When unstrained InSb (zinc blende, F-43m) is measured, the highest zone-centre phonon is 180 cm⁻¹ (Raman spectroscopy). At the GAM level, zinc-blende InSb (F-43m) (+2.4% uniaxial strain along [110]) (remark: without LO-TO splitting) shows an ω_max(Γ) of 154 1/cm.
At the DD-r²SCANH level, GaAl2P3 (P3m1, #156) (-1.6% uniaxial deformation along [0001]) shows a computed E_g of 2.28 eV.
At the r²SCAN-L level, SrGeSe2 (Cm, #8) shows a m_h* (harmonic average over directions) of 0.354 m₀.
According to PET-OMAD-S (machine-learned potential), ordered Si0.5Ge0.5 (P3m1, #156) (at p = 6 GPa) has a volume per atom of 19.8 Å³/atom.
According to DFT (LDA), ordered Cs0.5Rb0.5F (P4/mmm, #123) has a m_h* (harmonic average over directions) of 1.828 m₀.
According to DFT (r2SCAN), CaCuGa2Si (Imm2, #44) has an electron-phonon coupling constant λ of 0.317 and a conduction-electron mean free path at room temperature of 13.50 nm.
According to HSEsol, copper metavanadate (CuV2O6) (P-1, #2) (+1% uniaxial deformation along [001]) has a computed E_g of 3.39 eV.
At the PET-OMat-S (machine-learned potential) level, BaCaCu2P2 (P-3m1, #164) shows a volume per atom of 21.0 Å³/atom.